Within PBE, monoclinic ScTaBi$_{2}$Cl$_{2}$ [P2/m, #10] is found to have a near-Fermi-level density of states (DOS, window half-width ≈ 0.2 eV) of 0.508 states/eV per atom. Within r2SCAN, TiZrS3O [Amm2] (remark: doubtful) is found to have a near-Fermi-level density of states (DOS, window half-width ≈ 0.2 eV) of 0.057 states/eV per atom. Within LDA, full-Heusler Co$_{2}$MnSb (remark: doubtful) is found to have a near-Fermi-level density of states (DOS, window half-width ≈ 0.2 eV) of 0.875 states/eV per atom and a spin polarization P close to the Fermi level of -44.79 %. W3Cr5 [Cmm2] was studied in r2SCAN, where its near-Fermi-level density of states (DOS, window half-width ≈ 0.2 eV) equals 0.616 states/eV per atom. tetragonal ZnInAl [P4mm, #99] was studied in revTPSS, where its near-Fermi-level density of states (DOS, window half-width ≈ 0.2 eV) equals 0.357 states/eV per atom and its average band velocity magnitude at E$_{F}$ equals 9.754 10⁵ m/s. PdAuSn8 [C222] (-0.8% uniaxial strain along [010]) was studied in vdW-DF-C09 (remark: doubtful), where its near-Fermi-level density of states (DOS, window half-width ≈ 0.2 eV) equals 0.407 states/eV per atom. Ni3Fe [R-3m] was studied in r2SCAN, where its near-Fermi-level density of states (DOS, window half-width ≈ 0.2 eV) equals 0.962 states/eV per atom, its average band velocity magnitude at E$_{F}$ equals 3.344 10⁵ m/s, its spin polarization P close to the Fermi level equals -71.07 % and its maximum local spin moment equals 2.864 μB. In experiments on Ni3Fe (Pm-3m), the ordered moment is 2.75 μB (for Fe, neutron diffraction). tetragonal RbSr$_{3}$AsSe$_{2}$ [P4/mmm, #123] (-3% equibiaxial strain in (001), other strain components zero) was studied in revPBE, where its near-Fermi-level density of states (DOS, window half-width ≈ 0.2 eV) equals 0.209 states/eV per atom. tetragonal Th$_{2}$Sn [I4/mcm, #140] was studied in PBEsol, where its near-Fermi-level density of states (DOS, window half-width ≈ 0.2 eV) equals 0.818 states/eV per atom, its polycrystalline shear modulus in the Voigt-Reuss-Hill approximation equals 37.59 GPa, its VRH Young's modulus equals 97.49 GPa, its elastic stiffness coefficient c$_{11}$ equals 117.1 GPa, its elastic stiffness coefficient c$_{12}$ equals 66.97 GPa and its elastic stiffness coefficient c$_{13}$ equals 59.30 GPa. CsCl-type TiRu (1.5 GPa) was studied in PBEsol, where its near-Fermi-level density of states (DOS, window half-width ≈ 0.2 eV) equals 0.254 states/eV per atom, its average band velocity magnitude at E$_{F}$ equals 7.413 10⁵ m/s and its melting temperature equals 2556 K. Measurements on TiRu (Pm-3m) at ambient pressure find a melting point of 2403 K. NiCu2Al3 [P-3m1] was studied in PBE, where its near-Fermi-level density of states (DOS, window half-width ≈ 0.2 eV) equals 0.210 states/eV per atom, its polycrystalline shear modulus in the Voigt-Reuss-Hill approximation equals 51.07 GPa, its VRH Young's modulus equals 135.9 GPa, its elastic stiffness coefficient c$_{11}$ equals 238.2 GPa, its elastic stiffness coefficient c$_{12}$ equals 94.72 GPa and its elastic stiffness coefficient c$_{13}$ equals 68.74 GPa. tetragonal TaSbSe$_{5}$ [I4mm, #107] was studied in PBE, where its near-Fermi-level density of states (DOS, window half-width ≈ 0.2 eV) equals 0.449 states/eV per atom. Within RPBE, orthorhombic GeSiCSn [Pmm2, #25] (10 GPa) is found to have a near-Fermi-level density of states (DOS, window half-width ≈ 0.2 eV) of 0.250 states/eV per atom and an average band velocity magnitude at E$_{F}$ of 8.803 10⁵ m/s. Within PBE, rock-salt SiC (ε$_{biax}$ = +1% in the (001) plane) is found to have a near-Fermi-level density of states (DOS, window half-width ≈ 0.2 eV) of 0.157 states/eV per atom, an average band velocity magnitude at E$_{F}$ of 4.960 10⁵ m/s, an E$_{strained}$ − E$_{unstrained}$ of 1.919 meV atom⁻¹ and an average in-plane stress (σ$_{xx}$ + σ$_{yy}$)/2 (tensile > 0) of 3.770 GPa. Within r2SCAN, orthorhombic ordered Si$_{0.5}$Ge$_{0.125}$Sn$_{0.375}$ [Cmm2, #35] (ε$_{biax}$ = +1.6% in the (001) plane) is found to have a near-Fermi-level density of states (DOS, window half-width ≈ 0.2 eV) of 0.013 states/eV per atom, an E$_{strained}$ − E$_{unstrained}$ of 4.637 meV atom⁻¹ and an average in-plane stress (σ$_{xx}$ + σ$_{yy}$)/2 (tensile > 0) of 1.833 GPa. Within vdW-DF2, rock-salt LaSb [Fm$\bar{3}$m, #225] (remark: doubtful) is found to have a near-Fermi-level density of states (DOS, window half-width ≈ 0.2 eV) of 0.095 states/eV per atom.